When PtHfSi [F-43m, #216] ((001) in-plane biaxial strain of -1.2%) is calculated with GW (G₀W₀@PBE), the computed smallest valence-to-conduction band gap at the same k-point is 2.711 eV. We ran PBEsol+D3 on sellaite (magnesium fluoride) and found that its computed smallest valence-to-conduction band gap at the same k-point is 6.703 eV. As measured, it has an optical gap of 11.8 eV (single crystal, approximate one-photon absorption edge). When hexagonal lanthanum oxysulfide is calculated with DFT-PBE, the computed smallest valence-to-conduction band gap at the same k-point is 3.272 eV. When cubic lithium sulfide (applied [110]–[001] shear of +4.5%) is calculated with DFT-PBEsol, the computed smallest valence-to-conduction band gap at the same k-point is 4.082 eV. We ran DFT-PBE on AlBAs2 [R3m, #160] ((0001) in-plane biaxial strain of -1.5%) and found that its computed smallest valence-to-conduction band gap at the same k-point is 0.548 eV. When rock-salt calcium selenide (at a pressure of 1.5 GPa) is calculated with WC+SOC, the computed smallest valence-to-conduction band gap at the same k-point is 2.673 eV. In experiments on CaSe (NaCl type, Fm-3m) at ambient pressure, the smallest direct gap is 4.9 eV (single crystal, 2 K, direct gap at X point). When wurtzite ZnTe [P63mc] is calculated with HSEsol, the computed smallest valence-to-conduction band gap at the same k-point is 2.165 eV. Measurements on ZnTe (P63mc) find a band gap of 2.3 eV (nanostructure, micro-photoluminescence of single nanowires at room temperature). We ran DFT (LDA) on orthorhombic iron diselenide (-1% [001] uniaxial strain) and found that its computed smallest valence-to-conduction band gap at the same k-point is 0.897 eV. When ZnSr2N2 [I4/mmm, #139] ((001) in-plane biaxial strain of +1.5%) is calculated with TASK, the computed smallest valence-to-conduction band gap at the same k-point is 1.963 eV. When greenockite (cadmium sulphide) (at a pressure of 2 GPa) is calculated with hybrid DFT (HSE06), the computed smallest valence-to-conduction band gap at the same k-point is 2.074 eV. Measurements on CdS (P63mc) at ambient pressure find a band gap of 2.4 eV (bulk). We ran vdW-DF on antifluorite Li2Te [Fm-3m] and found that its computed smallest valence-to-conduction band gap at the same k-point is 3.222 eV. We ran HSE06@PBE on spinel zinc indate [Fd-3m, #227] and found that its computed smallest valence-to-conduction band gap at the same k-point is 2.869 eV. When beta-silicon carbide ((110) in-plane biaxial strain of +2%) is calculated with GFN1-xTB (tight binding), the computed smallest valence-to-conduction band gap at the same k-point is 3.627 eV. When unstrained SiC (cubic, F-43m) is measured, the smallest direct gap is 6.0 eV (300 K). We ran hybrid DFT (HSE06) on cubic magnesium germanide (at a pressure of 4.5 GPa) (remark: doubtful: the step to a band edge, which was taken from another method's bands, may not hold here) and found that its computed smallest valence-to-conduction band gap at the same k-point is 2.247 eV. In experiments on Mg2Ge (antifluorite, Fm-3m) at ambient pressure, the smallest direct gap is 1.64 eV (E0 transition at k = 0, tentative assignment, electroreflectance). When sphalerite zinc selenide is calculated with GW (G₀W₀@PBE), the computed smallest valence-to-conduction band gap at the same k-point is 2.356 eV. As measured, ZnSe (F-43m) has a band gap of 2.7 eV (p-type). We ran PBE0 on zinc-blende cadmium telluride [F-43m, #216] (at a pressure of 6 GPa) and found that its computed smallest valence-to-conduction band gap at the same k-point is 2.597 eV. In the lab, CdTe (F-43m) at ambient pressure shows a band gap of 1.5 eV (single crystal, 300 K, photoacoustic absorption edge).